Calculated properties

rhombohedral AgNCO in R3m; AFQMC; cohesion energy: 4.688 eV per atom
triclinic Co<sub>3</sub>RuNi<sub>4</sub>Si<sub>4</sub> in P-1; DFT-HSE06; calculated band gap: 0.00 eV
Hf4MgN2S in P-6m2; AM05; density of electronic states g(E) within roughly 0.2 eV on either side of the Fermi level: 0.375 states/eV per atom
monoclinic Tl<sub>2</sub>SrZn<sub>2</sub>S<sub>4</sub> in C2/m; DFT-PBEsol; mass per unit volume: 5.710 g/cm^3; nearest-neighbor distance averaged over all atoms: 2.558 Å; unit-cell edge length a: 15.54 Å; unit-cell parameter b: 3.932 Å; c-axis length: 7.629 Å; β angle of the conventional unit cell: 109.6 degrees
triclinic Zr<sub>4</sub>ZnCdC in P-1; SOGGA; density of electronic states g(E) within roughly 0.4 eV on either side of the Fermi level: 0.769 states/eV per atom
orthorhombic MoRuCoAl in Pmmm; BEEF-vdW; net magnetic moment μ: 0.41 μB/atom
cubic Pt<sub>2</sub>Li in Fd-3m; DFT-PBEsol; V/N: 16.6 Å3/atom; vs measured: volume 18.29 Å³/atom (diffraction)
trigonal ordered Mg<sub>0.5</sub>Cd<sub>0.5</sub>S in P3m1, on the lattice of MgZnS2; SCAN+rVV10; average electron effective mass: 0.23 m0
tetragonal LiBSe<sub>2</sub> in I-42d, -1.5% uniaxial strain along [001]; MS0; photon energy at which the absorption coefficient reaches 10 μm⁻¹: 4.477 eV; 589 nm reflectivity: 18.39 %; refractive index at 589 nm: 2.502; extinction coefficient κ (λ = 589 nm): 0.000; refractive index at 193 nm: 2.966; extinction coefficient κ (λ = 193 nm): 2.124
cubic BaSrTiRuO<sub>6</sub> in F-43m, +4.5% uniaxial strain along [111]; PET-OMat-S (machine-learned potential); strain energy: 17.48 meV atom⁻¹; tension-positive uniaxial stress: 9.739 GPa
Zr2RuSi3 in P63/mmc; DFT-r2SCAN; density of electronic states g(E) within roughly 0.4 eV on either side of the Fermi level: 0.535 states/eV per atom
BeMgO2 in I-42d; DFT-HSE06; calculated smallest direct gap: 6.530 eV